Calculated properties

(10-10) ordered Mg0.5Zn0.5Se surface in #186, slab thickness = 3.6 Å by HSE06@PBE → ionization energy 6.65 eV
(0 0 1) alpha-Sn surface, slab thickness 9.8 Å, H-passivated by PBEsol+D3 → ionization energy 4.79 eV
(10-10) 4H-SiC surface, slab thickness 10.7 Å, H-passivated by DFT-LDA → ionization energy 5.16 eV
SbGaSe2Te in #8, atomically thin sheet, 1 layer thick by DFT-LDA (remark: doubtful) → ionization energy 4.93 eV
Ta2O5 in Pmmn, (010) surface, 13.1 Å film by r2SCAN meta-GGA → ionization energy 5.87 eV
Sb2Se3 in #62, atomically thin sheet, 1 layer thick by PBE+D3(BJ) → ionization energy 5.17 eV; vs lab value: Sb2Se3 (orthorhombic, Pbnm setting, Pnma): ionisation energy 5.13 eV ((100) face, XPS valence band edge and secondary electron cut-off)
rock-salt AgCl in Fm-3m, (001) surface, 8.4 Å film by r2SCAN meta-GGA → ionization energy 5.78 eV; vs lab value: AgCl (Fm-3m): ionisation energy 6 eV (photoemission threshold)
(11-20) ordered SnS0.5Te0.5 surface in #166, slab thickness = 4.3 Å by DFT (PBEsol) → ionization energy 4.79 eV